{"formula": "hexagonal Zr2N2Te", "sg": "P63/mmc", "xc": "r²SCAN", "lattice constant a [Å]": 3.705, "lattice constant c [Å]": 14.08, "density [g/cm³]": 6.706, "mean distance to the nearest neighbour [Å]": 2.348, "shortest distance from N to its first shell of neighbours [Å]": 2.160, "longest distance from N to its first shell of neighbours [Å]": 2.176}
{"formula": "monoclinic NiPt5Cu4Ga2", "sg": "C2/m", "case": "under 4 GPa", "xc": "r²SCAN", "lattice constant a [Å]": 7.838, "lattice constant b [Å]": 6.945, "lattice constant c [Å]": 6.121, "density [g/cm³]": 15.02, "mean distance to the nearest neighbour [Å]": 2.581, "shortest distance from Ni to its first shell of neighbours [Å]": 2.611}
{"formula": "trigonal LaAl2Si2", "sg": "P-3m1", "case": "+2% (0001) biaxial strain", "xc": "r²SCAN", "lattice constant a [Å]": 4.310, "lattice constant c [Å]": 6.936, "density [g/cm³]": 3.705, "mean distance to the nearest neighbour [Å]": 2.641, "shortest distance from Si to its first shell of neighbours [Å]": 2.517, "longest distance from Si to its first shell of neighbours [Å]": 2.562}
{"formula": "RbTlCuAuI4", "sg": "C2", "case": "-0.5% uniaxial strain along [100]", "xc": "HSE06", "lattice constant a [Å]": 12.12, "lattice constant b [Å]": 9.083, "lattice constant c [Å]": 8.458, "density [g/cm³]": 5.155, "mean distance to the nearest neighbour [Å]": 2.788, "shortest distance from Cu to its first shell of neighbours [Å]": 2.463}
{"formula": "hexagonal La2Ni3Ge", "sg": "P-6m2", "case": "-0.5% (0001) biaxial strain", "xc": "r²SCAN", "lattice constant a [Å]": 4.095, "lattice constant c [Å]": 8.258, "density [g/cm³]": 7.290, "mean distance to the nearest neighbour [Å]": 2.611, "shortest distance from La to its first shell of neighbours [Å]": 3.104, "longest distance from La to its first shell of neighbours [Å]": 3.174}
{"formula": "rhombohedral Zr2AlN", "sg": "R-3m", "xc": "r²SCAN", "lattice constant a [Å]": 3.234, "lattice constant c [Å]": 21.74, "density [g/cm³]": 5.652, "mean distance to the nearest neighbour [Å]": 2.449}
{"formula": "powellite (CaMoO4)", "xc": "r²SCAN", "lattice constant a [Å]": 5.226, "lattice constant c [Å]": 11.38, "density [g/cm³]": 4.274, "mean distance to the nearest neighbour [Å]": 1.888, "measured": "a = 5.23, c = 11.44 Å, density = 4.34 g/cm³ (powellite, average specific gravity of natural samples)"}
{"formula": "trigonal Se", "sg": "P3121", "case": "+4.5% biaxial strain in the (0001) plane", "xc": "r²SCAN+D3(BJ)", "remark": "doubtful: two programs disagree under rev-vdW-DF2", "lattice constant a [Å]": 4.511, "measured": "unstrained Se (gray, P3121): a = 4.36, c = 4.95 Å (298 K)"}
{"formula": "orthorhombic CaLaAlSi", "sg": "Amm2", "xc": "r²SCAN", "lattice constant a [Å]": 4.120, "lattice constant b [Å]": 4.600, "lattice constant c [Å]": 11.35, "density [g/cm³]": 3.613, "mean distance to the nearest neighbour [Å]": 2.882, "mean distance from Al to its 2 nearest neighbours [Å]": 2.571}
{"formula": "InMoO4F", "sg": "C2/m", "case": "at 3 GPa", "xc": "r²SCAN", "lattice constant a [Å]": 8.761, "lattice constant b [Å]": 7.051, "lattice constant c [Å]": 7.204, "density [g/cm³]": 4.688, "mean distance to the nearest neighbour [Å]": 1.854, "shortest distance from Mo to its first shell of neighbours [Å]": 1.755}
{"formula": "NiAu2Zn", "sg": "Fm-3m", "xc": "r²SCAN", "lattice constant a [Å]": 6.165, "density [g/cm³]": 14.68, "mean distance to the nearest neighbour [Å]": 2.670}
{"formula": "trigonal Al2PAs", "sg": "P3m1", "xc": "r²SCAN", "lattice constant a [Å]": 3.932, "lattice constant c [Å]": 6.465, "density [g/cm³]": 3.066, "mean distance to the nearest neighbour [Å]": 2.395, "shortest distance from Al to its first shell of neighbours [Å]": 2.379, "longest distance from Al to its first shell of neighbours [Å]": 2.462}
{"formula": "monoclinic In3GaSe3S", "sg": "Cm", "case": "under 4 GPa", "xc": "r²SCAN+D3(BJ)", "lattice constant a [Å]": 15.85, "lattice constant b [Å]": 3.821, "lattice constant c [Å]": 6.629, "density [g/cm³]": 5.702, "mean distance to the nearest neighbour [Å]": 2.492, "shortest distance from Ga to its first shell of neighbours [Å]": 2.420}
{"formula": "tetragonal Ba2Cu2CoO2S2", "sg": "I4/mmm", "case": "under 9 GPa", "xc": "PBEsol", "lattice constant a [Å]": 3.768, "lattice constant c [Å]": 19.02, "density [g/cm³]": 6.847, "mean distance to the nearest neighbour [Å]": 2.248, "shortest distance from O to its first shell of neighbours [Å]": 1.884, "longest distance from O to its first shell of neighbours [Å]": 1.884, "measured": "Ba2Cu2CoO2S2 (I4/mmm) at ambient pressure: a = 4.064, c = 18.887 Å (298 K, time-of-flight neutron powder diffraction)"}
{"formula": "trigonal Hg3Zn5S5Se3", "sg": "P3m1", "case": "-2.4% (0001) biaxial strain", "xc": "r²SCAN", "lattice constant a [Å]": 3.893, "lattice constant c [Å]": 27.16, "density [g/cm³]": 6.176, "mean distance to the nearest neighbour [Å]": 2.397, "shortest distance from Se to its first shell of neighbours [Å]": 2.425, "longest distance from Se to its first shell of neighbours [Å]": 2.621}
{"formula": "orthorhombic Mo2RhPt", "sg": "Pmmm", "xc": "PBEsol", "lattice constant a [Å]": 2.701, "lattice constant b [Å]": 3.988, "lattice constant c [Å]": 5.413, "density [g/cm³]": 13.95, "mean distance to the nearest neighbour [Å]": 2.660}
{"formula": "wurtzite-stannite Cu2ZnSiS4", "xc": "r²SCAN", "lattice constant a [Å]": 7.312, "lattice constant b [Å]": 6.410, "lattice constant c [Å]": 6.115, "density [g/cm³]": 4.042, "mean distance to the nearest neighbour [Å]": 2.199, "shortest distance from Zn to its first shell of neighbours [Å]": 2.319, "measured": "a = 7.437, b = 6.4, c = 6.139 Å (296 K, diffraction, on the paper's own axes), density = 3.94 g/cm³ (orthorhombic wurtz-stannite, observed)"}
{"formula": "cuprite (Cu2O)", "case": "+3% (111) biaxial strain", "xc": "r²SCAN", "lattice constant a [Å]": 4.271, "density [g/cm³]": 6.128, "mean distance to the nearest neighbour [Å]": 1.848, "shortest distance from Cu to its first shell of neighbours [Å]": 1.841, "longest distance from Cu to its first shell of neighbours [Å]": 1.855, "strain normal to the (111) plane [%]": -5.260, "measured": "unstrained Cu2O (cubic, Pn-3m): a = 4.26 Å; unstrained Cu2O (cuprite, Pn-3m): density = 6.14 g/cm³ (298 K, specific gravity)"}
{"formula": "triclinic Nb4Mo", "sg": "P-1", "xc": "PBEsol", "lattice constant a [Å]": 3.220, "lattice constant b [Å]": 5.384, "lattice constant c [Å]": 5.386, "density [g/cm³]": 9.129, "mean distance to the nearest neighbour [Å]": 2.768, "mean distance from Mo to its 8 nearest neighbours [Å]": 2.769}
{"formula": "cubic Mg2HfO4", "sg": "Fd-3m", "case": "under 4 GPa", "xc": "r²SCAN", "lattice constant a [Å]": 8.515, "density [g/cm³]": 6.263, "mean distance to the nearest neighbour [Å]": 1.983, "shortest distance from O to its first shell of neighbours [Å]": 1.948, "longest distance from O to its first shell of neighbours [Å]": 2.070, "change in volume [%]": -2.322}
{"formula": "tetragonal MgZn4Se5", "sg": "I-4m2", "xc": "r²SCAN", "lattice constant a [Å]": 4.041, "lattice constant c [Å]": 28.68, "density [g/cm³]": 4.827, "mean distance to the nearest neighbour [Å]": 2.469, "shortest distance from Mg to its first shell of neighbours [Å]": 2.552, "longest distance from Mg to its first shell of neighbours [Å]": 2.552}
{"formula": "ScIn2AlN4", "sg": "Amm2", "case": "at 8 GPa", "xc": "r²SCAN", "lattice constant a [Å]": 3.348, "lattice constant b [Å]": 6.802, "lattice constant c [Å]": 9.330, "density [g/cm³]": 5.589, "mean distance to the nearest neighbour [Å]": 1.978, "shortest distance from Sc to its first shell of neighbours [Å]": 2.023}
{"formula": "Au2SbSe", "sg": "Cm", "xc": "PBEsol", "lattice constant a [Å]": 6.810, "lattice constant b [Å]": 3.941, "lattice constant c [Å]": 6.752, "density [g/cm³]": 11.58, "mean distance to the nearest neighbour [Å]": 2.682, "mean distance from Se to its 3 nearest neighbours [Å]": 2.650}
{"formula": "rhombohedral InGeSbSe4", "sg": "R3m", "xc": "r²SCAN+rVV10", "lattice constant a [Å]": 3.974, "lattice constant c [Å]": 38.82, "density [g/cm³]": 5.864, "mean distance to the nearest neighbour [Å]": 2.716, "shortest distance from In to its first shell of neighbours [Å]": 2.685, "longest distance from In to its first shell of neighbours [Å]": 2.865}